We ran GGA-PBEsol on hexagonal Be$_3$N$_2$ (+2.4% biaxial strain parallel to (0001), zero out-of-plane strain) (remark: without LO-TO splitting) and found that its highest optical phonon frequency at Γ is 1100 cm^-1.
We ran OFR2 on Mo$_5$NbW$_2$ [C2/m, no. 12] and found that its cell volume per atom is 15.8 Å³ per atom.
When Ir$_2$Ta$_2$La [I4/mmm, no. 139] is calculated with WC, the cell volume per atom is 20.9 Å³ per atom.
When LuLaO$_3$ [P3m1, no. 156] is calculated with GGA-PBEsol, the elastic stiffness c13 is 90.31 GPa, the elastic stiffness c33 is 154.0 GPa, the elastic stiffness c44 is 70.67 GPa, the Poisson's ratio (Hill) is 0.394, the polycrystalline P-wave velocity is 4.582 km/s and the transverse sound velocity v$_t$ of the polycrystalline aggregate is 1.921 km/s.
When InPt$_2$Mg [P4/mmm, no. 123] is calculated with SOGGA, the ΔE$_f$ is -0.61 eV/atom.
When AlBN$_2$ [P-4m2, no. 115] (P = 5 GPa) is calculated with MGGAC, the computed bandgap is 3.53 eV.
We ran r²SCAN on SnIn$_2$Cu$_2$Sb [P-4m2, no. 115] and found that its basal-plane ρ$_e$-ph at 300 K is 11.42 μΩ cm, its e-ph resistivity at 300 K (I ∥ c) is 11.06 μΩ cm, its electron-phonon coupling constant λ is 0.405 and its electronic mean free path ℓ at 300 K is 11.61 nm.
We ran GGA-PBEsol on ordered InP$_{0.75}$Sb$_{0.25}$ [R3m, no. 160] and found that its elastic stiffness c44 is 23.59 GPa, its Poisson's ratio (Hill) is 0.300, its empirically predicted hardness H$_V$ is 4.043 GPa, its polycrystalline P-wave velocity is 4.296 km/s, its transverse sound velocity v$_t$ of the polycrystalline aggregate is 2.296 km/s and its θ$_D$ from the mean sound velocity is 252.8 K.
We ran GGA-PBEsol on CdLiNaI$_4$ [P2/m, no. 10] and found that its static dielectric constant ε$_0$ is 9.4.
When AlZnMg [F-43m, no. 216] is calculated with GAM, the density of states within about 0.2 eV of the Fermi energy is 0.332 states/eV per atom, the mean Fermi velocity ⟨v$_F$⟩ is 10.64 10⁵ m/s, the shear modulus (VRH average) is 23.20 GPa, the Young's modulus (Voigt–Reuss–Hill average) is 61.12 GPa, the elastic stiffness c11 is 78.38 GPa and the elastic stiffness c12 is 44.39 GPa.
When PtTiSi [F-43m, no. 216] (P = 4 GPa) is calculated with GGA-PBEsol, the cell volume per atom is 16.2 Å³ per atom.
When T′-La2CuO4 [I4/mmm] (+2% biaxial strain in the (001) plane, other dimensions held) is calculated with HSE, the density of states within about 0.2 eV of the Fermi energy is 0.089 states/eV per atom.
We ran BEEF-vdW on ordered Cs$_{0.5}$Rb$_{1.5}$NiO$_2$ [Amm2, no. 38] and found that its ΔE$_f$ is -1.22 eV/atom.
We ran DFT-LDA on Ag$_2$Ni$_3$Y [P6/mmm, no. 191] and found that its cell volume per atom is 15.0 Å³ per atom.
When ordered MgS$_{0.25}$Te$_{0.75}$ [P3m1, no. 156] is calculated with MS1, the cell volume per atom is 31.1 Å³ per atom.
When ordered In$_{0.5}$Ga$_{0.5}$N [I-42d, no. 122] (ε$_{biax}$ = -0.5% in the (001) plane) is calculated with GGA-PBEsol, the strain-induced change in total energy is 0.406 meV per atom and the direction-averaged in-plane stress σ$_{ip}$ (positive for tension) is -0.937 GPa.
We ran TM on TaLuN$_2$ [P6$_3$/mmc, no. 194] and found that its density of states within about 0.2 eV of the Fermi energy is 0.022 states/eV per atom.
We ran GGA-PBEsol on TlScK$_2$I$_6$ [R3, no. 146] and found that its θ$_D$ from the mean sound velocity is 93.30 K.
We ran GGA-PBEsol on ordered Cd$_{0.2}$Zn$_{0.8}$S$_{0.8}$Se$_{0.2}$ [R3m, no. 160] and found that its directionally averaged hole effective mass (harmonic mean) is 0.397 m0, its shear modulus (VRH average) is 28.17 GPa, its Young's modulus (Voigt–Reuss–Hill average) is 74.58 GPa, its elastic stiffness c11 is 108.4 GPa and its elastic stiffness c12 is 52.74 GPa.
We ran vdW-DF-cx on Ag$_3$Nb$_4$ [P6/mmm, no. 191] (remark: doubtful: it includes the strain energy of another functional's geometry) and found that its ΔE$_f$ is 0.32 eV/atom.
When Zn$_3$BeS$_2$Se$_2$ [R3m, no. 160] is calculated with PET-OMAD-S (machine-learned potential), the lowest zone-center optical phonon frequency (negative if imaginary) is 49.23 cm^-1.
We ran r²SCAN on Cu$_2$AlNi [I-4m2, no. 119] (remark: without LO-TO splitting) and found that its highest optical phonon frequency at Γ is 317 cm^-1.
When unstrained NbTe2 (C2/m) is measured, the volume is 26.20 Å³/atom (diffraction). When 1T-NbTe$_2$ (-1% strain applied along the [1-100] axis) is calculated with rVV10, the cell volume per atom is 27.8 Å³ per atom.
When Ni$_3$Ti$_2$ZrSi$_3$ [P3m1, no. 156] (ε$_{biax}$ = -1.5% in the (0001) plane) is calculated with r²SCAN, the computed bandgap is 0.82 eV.
We ran GGA-PBEsol on SnCuPdAg [I-4m2, no. 119] and found that its lowest zone-center optical phonon frequency (negative if imaginary) is 80.49 cm^-1, its basal-plane ρ$_e$-ph at 300 K is 10.64 μΩ cm, its e-ph resistivity at 300 K (I ∥ c) is 9.841 μΩ cm, its electron-phonon coupling constant λ is 0.411 and its electronic mean free path ℓ at 300 K is 9.174 nm.
We ran HSE on Rh$_3$YP [I4mm, no. 107] and found that its cell volume per atom is 16.2 Å³ per atom.
We ran r²SCAN on BeCd2Te3 [P3m1] (-1.2% biaxial strain in the (0001) plane) and found that its cell volume per atom is 30.4 Å³ per atom.
We ran GGA-PBEsol on Al$_4$PdRu$_3$ [Pmmm, no. 47] and found that its θ$_D$ from the mean sound velocity is 521.3 K.
We ran HSE on CaSiPAs [I2$_1$2$_1$2$_1$, no. 24] and found that its computed bandgap is 1.80 eV.
When LiIBr2 [P6_3/mmc, No. 194] is calculated with rev-vdW-DF2, the CBM effective mass is 0.33 m0.
We ran HSE12s on SnMo$_3$S$_7$Se [P3m1, no. 156] and found that its computed bandgap is 0.35 eV.
We ran mTASK on Hf$_2$GePtS$_8$ [C2/m, no. 12] and found that its CBM effective mass is 0.48 m0.